DFT results

| compound | space group | system | expt. | theory | result |
|---|---|---|---|---|---|
| monoclinic CdP4 | #14 | - | volume = 20.67 Å³/atom (diffraction) | r2SCAN | average volume per atom 20.6 Å³ per atom |
| monoclinic YCa5O6 | #12 | - | - | phonons alone in r²SCAN, at 300 K | electron MFP at 300 K (r²SCAN, incl. SOC correction if any) 11.9 nm; phonon contribution to the electrical resistivity at 300 K at the r2SCAN level, with any spin-orbit coupling (SOC) correction included 22.46 uOhm cm |
| ScCoGe | Pnma | - | - | r2SCAN | lowest Grüneisen coefficient of Brillouin-zone-centre vibrations with frequencies exceeding 50 cm⁻¹ 0.60; mode Grüneisen parameter of the highest-frequency zone-center phonon 1.71; pressure coefficient of the highest zone-center phonon frequency 4.37 cm⁻¹ per GPa; maximum phonon frequency ω_max at the Gamma point (no NAC) 296 cm-1; pressure derivative of the highest Raman-active phonon frequency 4.37 cm⁻¹ per GPa; bulk modulus from hydrostatic compression 115 GPa |
| (102) orthorhombic MoYC2 surface | #62 | - | - | r2SCAN | work function φ 3.26 eV |
| YB2C2 | P4/mbm | - | - | r2SCAN | total magnetic moment per atom 0.00 Bohr magnetons per atom |
| trigonal Ti2MnS6 | #164 | wavelength: 155 | - | HSE06 with independent particles, at long wavelengths | static refractive index (HSE06, independent-particle approximation) 3.35; Δn(ω→0) (IPA on HSE06 bands) 0.787 |
| tetradymite-type Bi2Te2Se | - | - | thermal conductivity = 1.35 W/(m K) (in the basal plane, 300 K, less the electrons' part, lattice part), thermal conductivity = 1.56 W/(m K) | r²SCAN+rVV10 | lattice thermal conductivity κa at 300 K from r2SCAN BTE calculations 2.44 W/m-K; lattice thermal conductivity along the b axis at 300 K (BTE, r2SCAN) 2.44 W/m-K; c-axis κ_lat at 300 K from first-principles Boltzmann transport (r²SCAN) 0.72 W/m-K; phonon mean-free-path at a normalised accumulated thermal conductivity of 0.5 at 300 K (Peierls–Boltzmann equation, r²SCAN) 37.4 nm; average lattice thermal conductivity κL at 300 K without isotope scattering (Boltzmann transport equation, r2SCAN) 1.87 W/m-K; four-phonon scattering fraction for heat-carrying modes at 300 K from the Boltzmann transport equation with r2SCAN 8.0 % |
| monoclinic Ta3YO9 | #11 | temperature: 300 | - | HSE06 | phonon thermal conductivity in the direction of highest conductivity at 300 K from HSE06 Boltzmann transport calculations 7.43 W/m-K; isotropic average of κl at 300 K in the absence of isotopic disorder (HSE06 Boltzmann transport calculation) 5.26 W/m-K; Γ_4ph/Γ_total of heat-carrying modes (300 K, BTE, HSE06) 5.6 %; phonon mean free path at which the normalized cumulative κL reaches 0.5 (BTE with HSE06, T = 300 K) 18.3 nm; a-axis lattice thermal conductivity at 300 K (BTE, HSE06) 4.11 W/m-K; b-axis lattice thermal conductivity at 300 K (HSE06, phonon BTE) 7.43 W/m-K |
| orthorhombic Cu2Ba3O5 | #71 | - | - | r2SCAN | formation enthalpy -2.03 eV atom⁻¹ |
| RbCuHfSe3 | P21/m | - | - | derived from AMSET without the carriers' screening of phonons (r²SCAN's bands fitted to HSE06's, with spin-orbit coupling), and from the phonons' Boltzmann equation (r²SCAN) | dimensionless figure of merit at 600 K, optimised over electron concentration, with the phonon thermal conductivity scaled from 300 K 0.337 |
| cubic Co7Zr4Si6 | #229 | - | - | r2SCAN | maximum magnetic moment on an individual atom 0.37 μB; magnetic polarization J 0.04 T; magnitude of the spin polarisation P at the Fermi energy 63 %; lowest energy among non-FM spin configurations, referenced to FM 10 meV per magnetic atom |
| hexagonal Co3ScB2 | #191 | - | - | r2SCAN | modulus of elasticity in shear 144 GPa; tensile modulus 357 GPa |